Boltzmann equation in PET-MAD, on a structure that the potential relaxed and DFT didn't run on AgIn2S3Cl [Imm2], temperature: 300 finished: mean phonon thermal conductivity κph at room temperature from the Peierls-Boltzmann equation with a learned interatomic potential = 0.68 W/m-K, κL along the highest-κL direction (BTE, MLIP, 300 K) = 0.74 W/m-K, Boltzmann-transport lattice thermal conductivity κl along the poorest-conducting direction at room temperature from a machine-learned force field = 0.60 W/m-K, κL anisotropy (max/min) at room temperature from the phonon BTE with an ML potential = 1.23, orientation-averaged phonon thermal conductivity at room temperature excluding phonon-isotope scattering (BTE with MLIP force constants) = 0.68 W/m-K, mean frequency-normalised phonon linewidth at room temperature from MLIP-based Boltzmann transport = 7.7 %
Boltzmann equation in PET-MAD (on a structure that the potential relaxed and DFT didn't) run on Na₂CN₂ [C2/m, #12], temperature: 300 finished: mean phonon thermal conductivity κph at room temperature from the Peierls-Boltzmann equation with a learned interatomic potential = 4.90 W/m-K, κL along the highest-κL direction (BTE, MLIP, 300 K) = 5.90 W/m-K, Boltzmann-transport lattice thermal conductivity κl along the poorest-conducting direction at room temperature from a machine-learned force field = 3.90 W/m-K, κL anisotropy (max/min) at room temperature from the phonon BTE with an ML potential = 1.53, orientation-averaged phonon thermal conductivity at room temperature excluding phonon-isotope scattering (BTE with MLIP force constants) = 4.90 W/m-K, mean frequency-normalised phonon linewidth at room temperature from MLIP-based Boltzmann transport = 3.4 %
Boltzmann equation in PET-OMAD (on a structure that the potential relaxed and DFT didn't) run on chalcopyrite CuGaTe₂, temperature: 300 finished: mean phonon thermal conductivity κph at room temperature from the Peierls-Boltzmann equation with a learned interatomic potential = 10.00 W/m-K, κL along the highest-κL direction (BTE, MLIP, 300 K) = 10.10 W/m-K, Boltzmann-transport lattice thermal conductivity κl along the poorest-conducting direction at room temperature from a machine-learned force field = 9.80 W/m-K, κL anisotropy (max/min) at room temperature from the phonon BTE with an ML potential = 1.04, orientation-averaged phonon thermal conductivity at room temperature excluding phonon-isotope scattering (BTE with MLIP force constants) = 10.20 W/m-K, mean frequency-normalised phonon linewidth at room temperature from MLIP-based Boltzmann transport = 1.3 % [experimental value: thermal conductivity 7.4 W/(m K) (300 K)]
Boltzmann equation in PET-OMAD, on a structure that the potential relaxed and DFT didn't run on silver bismuth telluride AgBi₅Te₈ [C2/m, #12], temperature: 300 finished: mean phonon thermal conductivity κph at room temperature from the Peierls-Boltzmann equation with a learned interatomic potential = 0.43 W/m-K, κL along the highest-κL direction (BTE, MLIP, 300 K) = 0.63 W/m-K, Boltzmann-transport lattice thermal conductivity κl along the poorest-conducting direction at room temperature from a machine-learned force field = 0.26 W/m-K, κL anisotropy (max/min) at room temperature from the phonon BTE with an ML potential = 2.42, orientation-averaged phonon thermal conductivity at room temperature excluding phonon-isotope scattering (BTE with MLIP force constants) = 0.43 W/m-K, mean frequency-normalised phonon linewidth at room temperature from MLIP-based Boltzmann transport = 7.8 %
Boltzmann equation in PET-MAD, on a structure that the potential relaxed and DFT didn't run on lanthanum yttrium sulfide LaYS₃ [Pnma, #62], temperature: 300 finished: mean phonon thermal conductivity κph at room temperature from the Peierls-Boltzmann equation with a learned interatomic potential = 2.81 W/m-K, κL along the highest-κL direction (BTE, MLIP, 300 K) = 3.80 W/m-K, Boltzmann-transport lattice thermal conductivity κl along the poorest-conducting direction at room temperature from a machine-learned force field = 2.10 W/m-K, κL anisotropy (max/min) at room temperature from the phonon BTE with an ML potential = 1.81, orientation-averaged phonon thermal conductivity at room temperature excluding phonon-isotope scattering (BTE with MLIP force constants) = 2.82 W/m-K, mean frequency-normalised phonon linewidth at room temperature from MLIP-based Boltzmann transport = 1.8 %
Boltzmann equation in PET-MAD, on a structure that the potential relaxed and DFT didn't run on KLa2PaO6 [P-3m1], temperature: 300 finished: mean phonon thermal conductivity κph at room temperature from the Peierls-Boltzmann equation with a learned interatomic potential = 3.54 W/m-K, κL along the highest-κL direction (BTE, MLIP, 300 K) = 4.60 W/m-K, Boltzmann-transport lattice thermal conductivity κl along the poorest-conducting direction at room temperature from a machine-learned force field = 1.42 W/m-K, κL anisotropy (max/min) at room temperature from the phonon BTE with an ML potential = 3.24, orientation-averaged phonon thermal conductivity at room temperature excluding phonon-isotope scattering (BTE with MLIP force constants) = 3.55 W/m-K, mean frequency-normalised phonon linewidth at room temperature from MLIP-based Boltzmann transport = 3.4 %
Boltzmann equation in PET-MAD, on a structure that the potential relaxed and DFT didn't run on yttrium zinc phosphide Y₂Zn₃P₄ [P6₃/mmc, #194], temperature: 300 finished: mean phonon thermal conductivity κph at room temperature from the Peierls-Boltzmann equation with a learned interatomic potential = 6.57 W/m-K, κL along the highest-κL direction (BTE, MLIP, 300 K) = 8.43 W/m-K, Boltzmann-transport lattice thermal conductivity κl along the poorest-conducting direction at room temperature from a machine-learned force field = 2.84 W/m-K, κL anisotropy (max/min) at room temperature from the phonon BTE with an ML potential = 2.97, orientation-averaged phonon thermal conductivity at room temperature excluding phonon-isotope scattering (BTE with MLIP force constants) = 6.82 W/m-K, mean frequency-normalised phonon linewidth at room temperature from MLIP-based Boltzmann transport = 1.5 %
Boltzmann equation in PET-OMAD (on a structure that the potential relaxed and DFT didn't) run on indium fluoride InF₃ [R-3c, #167], temperature: 300 finished: mean phonon thermal conductivity κph at room temperature from the Peierls-Boltzmann equation with a learned interatomic potential = 4.20 W/m-K, κL along the highest-κL direction (BTE, MLIP, 300 K) = 5.70 W/m-K, Boltzmann-transport lattice thermal conductivity κl along the poorest-conducting direction at room temperature from a machine-learned force field = 3.40 W/m-K, κL anisotropy (max/min) at room temperature from the phonon BTE with an ML potential = 1.66, orientation-averaged phonon thermal conductivity at room temperature excluding phonon-isotope scattering (BTE with MLIP force constants) = 4.20 W/m-K, mean frequency-normalised phonon linewidth at room temperature from MLIP-based Boltzmann transport = 4.7 %
Boltzmann equation in PET-MAD, on a structure that the potential relaxed and DFT didn't run on silver lanthanum protactinium oxide AgLa₂PaO₆ [P6₃/mmc, #194], temperature: 300 finished: mean phonon thermal conductivity κph at room temperature from the Peierls-Boltzmann equation with a learned interatomic potential = 7.10 W/m-K, κL along the highest-κL direction (BTE, MLIP, 300 K) = 10.93 W/m-K, Boltzmann-transport lattice thermal conductivity κl along the poorest-conducting direction at room temperature from a machine-learned force field = 5.18 W/m-K, κL anisotropy (max/min) at room temperature from the phonon BTE with an ML potential = 2.11, orientation-averaged phonon thermal conductivity at room temperature excluding phonon-isotope scattering (BTE with MLIP force constants) = 7.17 W/m-K, mean frequency-normalised phonon linewidth at room temperature from MLIP-based Boltzmann transport = 2.6 %
Boltzmann equation in PET-MAD, on a structure that the potential relaxed and DFT didn't run on PtGe2O6 [P42/mnm], temperature: 300, grain: 20 finished: mean phonon thermal conductivity κph at room temperature from the Peierls-Boltzmann equation with a learned interatomic potential = 27.92 W/m-K, κL along the highest-κL direction (BTE, MLIP, 300 K) = 30.43 W/m-K, Boltzmann-transport lattice thermal conductivity κl along the poorest-conducting direction at room temperature from a machine-learned force field = 26.66 W/m-K, κL anisotropy (max/min) at room temperature from the phonon BTE with an ML potential = 1.14, orientation-averaged phonon thermal conductivity at room temperature excluding phonon-isotope scattering (BTE with MLIP force constants) = 28.66 W/m-K, mean frequency-normalised phonon linewidth at room temperature from MLIP-based Boltzmann transport = 0.8 %
Boltzmann equation in PET-MAD, on a structure that the potential relaxed and DFT didn't run on BaSb₂O₆ [P-31m, #162], temperature: 300 finished: mean phonon thermal conductivity κph at room temperature from the Peierls-Boltzmann equation with a learned interatomic potential = 7.74 W/m-K, κL along the highest-κL direction (BTE, MLIP, 300 K) = 9.62 W/m-K, Boltzmann-transport lattice thermal conductivity κl along the poorest-conducting direction at room temperature from a machine-learned force field = 3.99 W/m-K, κL anisotropy (max/min) at room temperature from the phonon BTE with an ML potential = 2.41, orientation-averaged phonon thermal conductivity at room temperature excluding phonon-isotope scattering (BTE with MLIP force constants) = 7.79 W/m-K, mean frequency-normalised phonon linewidth at room temperature from MLIP-based Boltzmann transport = 1.0 %
Boltzmann equation in PET-MAD, on a structure that the potential relaxed and DFT didn't run on thallium gold indium sulfide TlAu₂InS₄ [P2/m, #10], temperature: 300 finished: mean phonon thermal conductivity κph at room temperature from the Peierls-Boltzmann equation with a learned interatomic potential = 3.94 W/m-K, κL along the highest-κL direction (BTE, MLIP, 300 K) = 7.01 W/m-K, Boltzmann-transport lattice thermal conductivity κl along the poorest-conducting direction at room temperature from a machine-learned force field = 2.38 W/m-K, κL anisotropy (max/min) at room temperature from the phonon BTE with an ML potential = 2.94, orientation-averaged phonon thermal conductivity at room temperature excluding phonon-isotope scattering (BTE with MLIP force constants) = 3.94 W/m-K, mean frequency-normalised phonon linewidth at room temperature from MLIP-based Boltzmann transport = 2.7 %
Boltzmann equation in PET-MAD, on a structure that the potential relaxed and DFT didn't run on lithium chromium oxide Li₂CrO₄ [I-4, #82], temperature: 300 finished: mean phonon thermal conductivity κph at room temperature from the Peierls-Boltzmann equation with a learned interatomic potential = 4.74 W/m-K, κL along the highest-κL direction (BTE, MLIP, 300 K) = 5.11 W/m-K, Boltzmann-transport lattice thermal conductivity κl along the poorest-conducting direction at room temperature from a machine-learned force field = 4.01 W/m-K, κL anisotropy (max/min) at room temperature from the phonon BTE with an ML potential = 1.28, orientation-averaged phonon thermal conductivity at room temperature excluding phonon-isotope scattering (BTE with MLIP force constants) = 4.78 W/m-K, mean frequency-normalised phonon linewidth at room temperature from MLIP-based Boltzmann transport = 2.6 %
Boltzmann equation in PET-MAD, on a structure that the potential relaxed and DFT didn't run on Cu3PSe4 [Pmn21], temperature: 300 finished: mean phonon thermal conductivity κph at room temperature from the Peierls-Boltzmann equation with a learned interatomic potential = 2.91 W/m-K, κL along the highest-κL direction (BTE, MLIP, 300 K) = 3.26 W/m-K, Boltzmann-transport lattice thermal conductivity κl along the poorest-conducting direction at room temperature from a machine-learned force field = 2.57 W/m-K, κL anisotropy (max/min) at room temperature from the phonon BTE with an ML potential = 1.27, orientation-averaged phonon thermal conductivity at room temperature excluding phonon-isotope scattering (BTE with MLIP force constants) = 2.92 W/m-K, mean frequency-normalised phonon linewidth at room temperature from MLIP-based Boltzmann transport = 3.3 %
Boltzmann equation in PET-MAD (on a structure that the potential relaxed and DFT didn't) run on ZnGaSbTe [R3m, #160], temperature: 300, grain: 50 finished: mean phonon thermal conductivity κph at room temperature from the Peierls-Boltzmann equation with a learned interatomic potential = 18.60 W/m-K, κL along the highest-κL direction (BTE, MLIP, 300 K) = 18.90 W/m-K, Boltzmann-transport lattice thermal conductivity κl along the poorest-conducting direction at room temperature from a machine-learned force field = 18 W/m-K, κL anisotropy (max/min) at room temperature from the phonon BTE with an ML potential = 1.05, orientation-averaged phonon thermal conductivity at room temperature excluding phonon-isotope scattering (BTE with MLIP force constants) = 19.20 W/m-K, mean frequency-normalised phonon linewidth at room temperature from MLIP-based Boltzmann transport = 0.7 %
Boltzmann equation in PET-MAD, on a structure that the potential relaxed and DFT didn't run on LaScSe3 [Pnma], temperature: 300 finished: mean phonon thermal conductivity κph at room temperature from the Peierls-Boltzmann equation with a learned interatomic potential = 2.14 W/m-K, κL along the highest-κL direction (BTE, MLIP, 300 K) = 2.38 W/m-K, Boltzmann-transport lattice thermal conductivity κl along the poorest-conducting direction at room temperature from a machine-learned force field = 1.94 W/m-K, κL anisotropy (max/min) at room temperature from the phonon BTE with an ML potential = 1.23, orientation-averaged phonon thermal conductivity at room temperature excluding phonon-isotope scattering (BTE with MLIP force constants) = 2.18 W/m-K, mean frequency-normalised phonon linewidth at room temperature from MLIP-based Boltzmann transport = 1.5 %
Boltzmann equation in PET-MAD, on a structure that the potential relaxed and DFT didn't run on TiSnO4 [P2/c], temperature: 300 finished: mean phonon thermal conductivity κph at room temperature from the Peierls-Boltzmann equation with a learned interatomic potential = 10.79 W/m-K, κL along the highest-κL direction (BTE, MLIP, 300 K) = 12.97 W/m-K, Boltzmann-transport lattice thermal conductivity κl along the poorest-conducting direction at room temperature from a machine-learned force field = 8.53 W/m-K, κL anisotropy (max/min) at room temperature from the phonon BTE with an ML potential = 1.52, orientation-averaged phonon thermal conductivity at room temperature excluding phonon-isotope scattering (BTE with MLIP force constants) = 10.93 W/m-K, mean frequency-normalised phonon linewidth at room temperature from MLIP-based Boltzmann transport = 1.7 %
Boltzmann equation in PET-MAD, on a structure that the potential relaxed and DFT didn't run on potassium lanthanum selenide KLaSe₂ [R-3m, #166], temperature: 300 finished: mean phonon thermal conductivity κph at room temperature from the Peierls-Boltzmann equation with a learned interatomic potential = 3.52 W/m-K, κL along the highest-κL direction (BTE, MLIP, 300 K) = 4.53 W/m-K, Boltzmann-transport lattice thermal conductivity κl along the poorest-conducting direction at room temperature from a machine-learned force field = 1.49 W/m-K, κL anisotropy (max/min) at room temperature from the phonon BTE with an ML potential = 3.03, orientation-averaged phonon thermal conductivity at room temperature excluding phonon-isotope scattering (BTE with MLIP force constants) = 3.58 W/m-K, mean frequency-normalised phonon linewidth at room temperature from MLIP-based Boltzmann transport = 1.4 %
Boltzmann equation in PET-MAD, on a structure that the potential relaxed and DFT didn't run on CdPdF4 [I4/mcm], temperature: 300 finished: mean phonon thermal conductivity κph at room temperature from the Peierls-Boltzmann equation with a learned interatomic potential = 3.64 W/m-K, κL along the highest-κL direction (BTE, MLIP, 300 K) = 4.29 W/m-K, Boltzmann-transport lattice thermal conductivity κl along the poorest-conducting direction at room temperature from a machine-learned force field = 3.31 W/m-K, κL anisotropy (max/min) at room temperature from the phonon BTE with an ML potential = 1.29, orientation-averaged phonon thermal conductivity at room temperature excluding phonon-isotope scattering (BTE with MLIP force constants) = 3.66 W/m-K, mean frequency-normalised phonon linewidth at room temperature from MLIP-based Boltzmann transport = 4.2 %
Boltzmann equation in PET-MAD (on a structure that the potential relaxed and DFT didn't) run on MgSnP₂O₈ [C2/m, #12], temperature: 300 finished: mean phonon thermal conductivity κph at room temperature from the Peierls-Boltzmann equation with a learned interatomic potential = 7.20 W/m-K, κL along the highest-κL direction (BTE, MLIP, 300 K) = 9.60 W/m-K, Boltzmann-transport lattice thermal conductivity κl along the poorest-conducting direction at room temperature from a machine-learned force field = 4.00 W/m-K, κL anisotropy (max/min) at room temperature from the phonon BTE with an ML potential = 2.39, orientation-averaged phonon thermal conductivity at room temperature excluding phonon-isotope scattering (BTE with MLIP force constants) = 7.30 W/m-K, mean frequency-normalised phonon linewidth at room temperature from MLIP-based Boltzmann transport = 1.8 %
Boltzmann equation in PET-MAD, on a structure that the potential relaxed and DFT didn't run on Na3Bi5In4O18 [P3], temperature: 300 finished: mean phonon thermal conductivity κph at room temperature from the Peierls-Boltzmann equation with a learned interatomic potential = 1.81 W/m-K, orientation-averaged phonon thermal conductivity at room temperature excluding phonon-isotope scattering (BTE with MLIP force constants) = 1.81 W/m-K, mean frequency-normalised phonon linewidth at room temperature from MLIP-based Boltzmann transport = 4.8 %, off-diagonal share of the lattice thermal conductivity at room temperature in an MLIP-based BTE calculation = 27 %, relative contribution of four-phonon processes to the scattering of heat-carrying modes at room temperature, from the Boltzmann transport equation with a machine-learned potential = 7 %, phonon mean free path at 50% cumulative lattice thermal conductivity at room temperature (BTE, machine-learning potential) = 28.7 nm
Boltzmann equation in PET-MAD, on a structure that the potential relaxed and DFT didn't run on lutetium copper oxide LuCuO₂ [R-3m, #166], temperature: 300 finished: mean phonon thermal conductivity κph at room temperature from the Peierls-Boltzmann equation with a learned interatomic potential = 16.47 W/m-K, κL along the highest-κL direction (BTE, MLIP, 300 K) = 17.56 W/m-K, Boltzmann-transport lattice thermal conductivity κl along the poorest-conducting direction at room temperature from a machine-learned force field = 15.92 W/m-K, κL anisotropy (max/min) at room temperature from the phonon BTE with an ML potential = 1.10, orientation-averaged phonon thermal conductivity at room temperature excluding phonon-isotope scattering (BTE with MLIP force constants) = 16.60 W/m-K, mean frequency-normalised phonon linewidth at room temperature from MLIP-based Boltzmann transport = 1.4 %
Boltzmann equation in PET-MAD, on a structure that the potential relaxed and DFT didn't run on Ga2HfSe4 [P-3m1], temperature: 300 finished: mean phonon thermal conductivity κph at room temperature from the Peierls-Boltzmann equation with a learned interatomic potential = 9.22 W/m-K, orientation-averaged phonon thermal conductivity at room temperature excluding phonon-isotope scattering (BTE with MLIP force constants) = 9.61 W/m-K, mean frequency-normalised phonon linewidth at room temperature from MLIP-based Boltzmann transport = 1.6 %, off-diagonal share of the lattice thermal conductivity at room temperature in an MLIP-based BTE calculation = 1 %, relative contribution of four-phonon processes to the scattering of heat-carrying modes at room temperature, from the Boltzmann transport equation with a machine-learned potential = 9 %, phonon mean free path at 50% cumulative lattice thermal conductivity at room temperature (BTE, machine-learning potential) = 67.0 nm
Boltzmann equation in PET-MAD, on a structure that the potential relaxed and DFT didn't run on sodium bismuth indium oxide NaBi₂InO₆ [P3, #143], temperature: 300 finished: mean phonon thermal conductivity κph at room temperature from the Peierls-Boltzmann equation with a learned interatomic potential = 2.85 W/m-K, orientation-averaged phonon thermal conductivity at room temperature excluding phonon-isotope scattering (BTE with MLIP force constants) = 2.85 W/m-K, mean frequency-normalised phonon linewidth at room temperature from MLIP-based Boltzmann transport = 3.3 %, off-diagonal share of the lattice thermal conductivity at room temperature in an MLIP-based BTE calculation = 18 %, relative contribution of four-phonon processes to the scattering of heat-carrying modes at room temperature, from the Boltzmann transport equation with a machine-learned potential = 5 %, phonon mean free path at 50% cumulative lattice thermal conductivity at room temperature (BTE, machine-learning potential) = 37.7 nm
Boltzmann equation in PET-OMAD, on a structure that the potential relaxed and DFT didn't run on ScTaO4 [I-4m2], temperature: 300 finished: mean phonon thermal conductivity κph at room temperature from the Peierls-Boltzmann equation with a learned interatomic potential = 11.66 W/m-K, κL along the highest-κL direction (BTE, MLIP, 300 K) = 14.82 W/m-K, Boltzmann-transport lattice thermal conductivity κl along the poorest-conducting direction at room temperature from a machine-learned force field = 5.36 W/m-K, κL anisotropy (max/min) at room temperature from the phonon BTE with an ML potential = 2.77, orientation-averaged phonon thermal conductivity at room temperature excluding phonon-isotope scattering (BTE with MLIP force constants) = 11.67 W/m-K, mean frequency-normalised phonon linewidth at room temperature from MLIP-based Boltzmann transport = 2.1 %
Boltzmann equation in PET-MAD (on a structure that the potential relaxed and DFT didn't) run on CuAl₂SbTe₂ [I-4m2, #119], temperature: 300 finished: mean phonon thermal conductivity κph at room temperature from the Peierls-Boltzmann equation with a learned interatomic potential = 14.60 W/m-K, κL along the highest-κL direction (BTE, MLIP, 300 K) = 16.20 W/m-K, Boltzmann-transport lattice thermal conductivity κl along the poorest-conducting direction at room temperature from a machine-learned force field = 11.2 W/m-K, κL anisotropy (max/min) at room temperature from the phonon BTE with an ML potential = 1.45, orientation-averaged phonon thermal conductivity at room temperature excluding phonon-isotope scattering (BTE with MLIP force constants) = 15.00 W/m-K, mean frequency-normalised phonon linewidth at room temperature from MLIP-based Boltzmann transport = 1.0 %
Boltzmann equation in PET-MAD, on a structure that the potential relaxed and DFT didn't run on BaSc₂Si₂O₈ [R-3, #148], temperature: 300 finished: mean phonon thermal conductivity κph at room temperature from the Peierls-Boltzmann equation with a learned interatomic potential = 1.96 W/m-K, κL along the highest-κL direction (BTE, MLIP, 300 K) = 2.55 W/m-K, Boltzmann-transport lattice thermal conductivity κl along the poorest-conducting direction at room temperature from a machine-learned force field = 0.78 W/m-K, κL anisotropy (max/min) at room temperature from the phonon BTE with an ML potential = 3.27, orientation-averaged phonon thermal conductivity at room temperature excluding phonon-isotope scattering (BTE with MLIP force constants) = 1.97 W/m-K, mean frequency-normalised phonon linewidth at room temperature from MLIP-based Boltzmann transport = 4.5 %
Boltzmann equation in PET-MAD (on a structure that the potential relaxed and DFT didn't) run on copper aluminum telluride CuAlTe₂ [I-42d, #122], temperature: 300 finished: mean phonon thermal conductivity κph at room temperature from the Peierls-Boltzmann equation with a learned interatomic potential = 10.40 W/m-K, κL along the highest-κL direction (BTE, MLIP, 300 K) = 10.60 W/m-K, Boltzmann-transport lattice thermal conductivity κl along the poorest-conducting direction at room temperature from a machine-learned force field = 10.1 W/m-K, κL anisotropy (max/min) at room temperature from the phonon BTE with an ML potential = 1.04, orientation-averaged phonon thermal conductivity at room temperature excluding phonon-isotope scattering (BTE with MLIP force constants) = 10.60 W/m-K, mean frequency-normalised phonon linewidth at room temperature from MLIP-based Boltzmann transport = 1.0 % [experimental value: thermal conductivity 0.032 W/(cm K), or 3.2 W/(m K) (chalcopyrite)]
Boltzmann equation in PET-OMat, on a structure that the potential relaxed and DFT didn't run on silver terbium telluride AgTbTe₂ [P2₁2₁2, #18], temperature: 300 finished: mean phonon thermal conductivity κph at room temperature from the Peierls-Boltzmann equation with a learned interatomic potential = 0.60 W/m-K, κL along the highest-κL direction (BTE, MLIP, 300 K) = 0.63 W/m-K, Boltzmann-transport lattice thermal conductivity κl along the poorest-conducting direction at room temperature from a machine-learned force field = 0.55 W/m-K, κL anisotropy (max/min) at room temperature from the phonon BTE with an ML potential = 1.14, orientation-averaged phonon thermal conductivity at room temperature excluding phonon-isotope scattering (BTE with MLIP force constants) = 0.60 W/m-K, mean frequency-normalised phonon linewidth at room temperature from MLIP-based Boltzmann transport = 6.7 %
Boltzmann equation in PET-MAD, on a structure that the potential relaxed and DFT didn't run on AgY₃SiSe₄S₃ [P6₃, #173], temperature: 300 finished: mean phonon thermal conductivity κph at room temperature from the Peierls-Boltzmann equation with a learned interatomic potential = 1.09 W/m-K, κL along the highest-κL direction (BTE, MLIP, 300 K) = 1.44 W/m-K, Boltzmann-transport lattice thermal conductivity κl along the poorest-conducting direction at room temperature from a machine-learned force field = 0.92 W/m-K, κL anisotropy (max/min) at room temperature from the phonon BTE with an ML potential = 1.57, orientation-averaged phonon thermal conductivity at room temperature excluding phonon-isotope scattering (BTE with MLIP force constants) = 1.14 W/m-K, mean frequency-normalised phonon linewidth at room temperature from MLIP-based Boltzmann transport = 2.5 %
Boltzmann equation in PET-MAD (on a structure that the potential relaxed and DFT didn't) run on calcium palladium fluoride CaPdF₄ [I4₁/a, #88], temperature: 300 finished: mean phonon thermal conductivity κph at room temperature from the Peierls-Boltzmann equation with a learned interatomic potential = 2.30 W/m-K, κL along the highest-κL direction (BTE, MLIP, 300 K) = 2.90 W/m-K, Boltzmann-transport lattice thermal conductivity κl along the poorest-conducting direction at room temperature from a machine-learned force field = 1.30 W/m-K, κL anisotropy (max/min) at room temperature from the phonon BTE with an ML potential = 2.29, orientation-averaged phonon thermal conductivity at room temperature excluding phonon-isotope scattering (BTE with MLIP force constants) = 2.30 W/m-K, mean frequency-normalised phonon linewidth at room temperature from MLIP-based Boltzmann transport = 6.7 %
Boltzmann equation in PET-MAD (on a structure that the potential relaxed and DFT didn't) run on tetragonal LaOCl [P4/nmm], temperature: 300 finished: mean phonon thermal conductivity κph at room temperature from the Peierls-Boltzmann equation with a learned interatomic potential = 5.80 W/m-K, κL along the highest-κL direction (BTE, MLIP, 300 K) = 7.70 W/m-K, Boltzmann-transport lattice thermal conductivity κl along the poorest-conducting direction at room temperature from a machine-learned force field = 1.90 W/m-K, κL anisotropy (max/min) at room temperature from the phonon BTE with an ML potential = 4.03, orientation-averaged phonon thermal conductivity at room temperature excluding phonon-isotope scattering (BTE with MLIP force constants) = 5.80 W/m-K, mean frequency-normalised phonon linewidth at room temperature from MLIP-based Boltzmann transport = 1.7 %